{"compound": "beta-cristobalite silica", "space_group": "Fd-3m, no. 227", "experiment": "SiO2 (amorphous, fused silica): band gap = 9.0 eV (298 K)", "method": "HSE06@PBE", "calculated bandgap [eV]": 7.17}
{"compound": "ordered CdSe0.5S0.5", "space_group": "P-4m2, no. 115", "method": "LDA (VWN)", "calculated bandgap [eV]": 0.54}
{"compound": "ordered Mg0.25Zn0.75O", "space_group": "Pm, no. 6", "experiment": "Mg0.25Zn0.75O (alloy, wurtzite, P63mc): band gap = 3.8 eV (film, 300 K, optical absorption)", "method": "r2SCAN meta-GGA", "calculated bandgap [eV]": 1.63}
{"compound": "Sn2SiGeO8", "space_group": "Pmmm, no. 47", "method": "GGA-PBE", "calculated bandgap [eV]": 1.00}
{"compound": "rock-salt NaF", "space_group": "Fm-3m", "experiment": "band gap = 11.6 eV (NaCl structure)", "method": "GGA-PBEsol", "calculated bandgap [eV]": 6.20}
{"compound": "WCrO6", "space_group": "Amm2", "method": "PBE0", "remark": "doubtful", "calculated bandgap [eV]": 3.13}
{"compound": "SrH4O3", "space_group": "Pmc21, no. 26", "system": "2D sheet, 1 layer", "method": "revPBE+D3(BJ)", "calculated bandgap [eV]": 5.05}
{"compound": "ordered Ge0.5Si0.5O2", "space_group": "Cmmm, no. 65", "system": "(100) face, 9.2 Å film", "method": "DFT-LDA", "calculated bandgap [eV]": 2.25}
{"compound": "NbWMo", "system": "(010)-cut slab, about 9 Å thick (on the ordered crystal's own axes), with Si for the outermost Mo", "method": "GGA-PBE", "calculated bandgap [eV]": 0.00}
{"compound": "indium monotelluride", "space_group": "P-6m2, no. 187", "system": "2D sheet, 1 layer", "experiment": "InTe (P63/mmc): band gap = 2.1 eV (film, 1 layer, scanning tunnelling spectroscopy)", "method": "HSE06@PBE", "calculated bandgap [eV]": 2.21}
{"compound": "Hf2N2O", "space_group": "I4/mmm, no. 139", "system": "(101) face, 3.7 Å film", "method": "r2SCAN meta-GGA", "calculated bandgap [eV]": 3.42}
{"compound": "Ga4AlAs5", "space_group": "Cm", "system": "(11-20) surface, 6.0 Å film", "experiment": "Al0.2Ga0.8As (alloy, F-43m): band gap = 1.76 eV (film, low temperature, -400 mV bias, photocurrent onset)", "method": "MS2", "calculated bandgap [eV]": 0.43}